Calculated properties

ordered Mg₀.₁₂₅Zn₀.₈₇₅Se (Pm, No. 6) by SevenNet-l3i5 (machine-learned potential) -> K_0 54 GPa
wurtzite indium arsenide (P6₃mc, No. 186) by GFN1-xTB (tight binding) -> K_0 53 GPa; vs measured: InAs (F-43m): bulk modulus = 57.94 GPa
Mg3Sb2 (P-3m1) by r2SCAN+D3(BJ) -> K_0 49 GPa; vs measured: bulk modulus = 38 GPa (trigonal CaAl2Si2-type, 300 K, equation of state fit to powder XRD)
AlGa₃In₃As₇ (R3m, No. 160) by PET-MAD-S 1.6+D3(BJ) (machine-learned potential) -> K_0 62 GPa
Hf₂WNbO₈ (Cm, No. 8) by PET-OMat-S (machine-learned potential) (remark: doubtful: it relaxed to a cell whose proportions differ from the given one's by over 8%) -> K_0 182 GPa
LuSi₂TaO₈ (I4̄m2, No. 119) by PBEsol -> K_0 222 GPa
germanium-I by LDA -> K_0 73 GPa; vs measured: bulk modulus = 77.2 GPa (isothermal)
Fe2Co3Ni3 (P4mm) by PET-OMat-S (machine-learned potential) -> K_0 171 GPa
SnAlMn₆ (P6̄m2, No. 187) by PET-OMat-S (machine-learned potential) (remark: not the ground state) -> K_0 92 GPa
TaRu2Al (P4/mmm) by r2SCAN -> K_0 245 GPa
BeHgS₂ (P3m1, No. 156) by LDA (remark: doubtful) -> K_0 82 GPa
InGaAs2 (P-4m2), on the lattice of InGaSb2 by LDA -> K_0 21 GPa
Sn₂Au₃Ni₃ (Pm, No. 6) by MACE-MPA-0 (machine-learned potential) -> K_0 118 GPa
GaCo₃Mn₃Si (P4mm, No. 99) by SevenNet-l3i5 (machine-learned potential) (remark: doubtful: it relaxed to a cell whose proportions differ from the given one's by over 8%) -> K_0 214 GPa
TiBaCs₂S₄ (P3̄m1, No. 164) by PET-OMat-S (machine-learned potential) -> K_0 28 GPa
ordered Ga₀.₆₂₅Al₀.₃₇₅Se (P3m1, No. 156) by PET-OMAD-S+D3(BJ) (machine-learned potential) -> K_0 39 GPa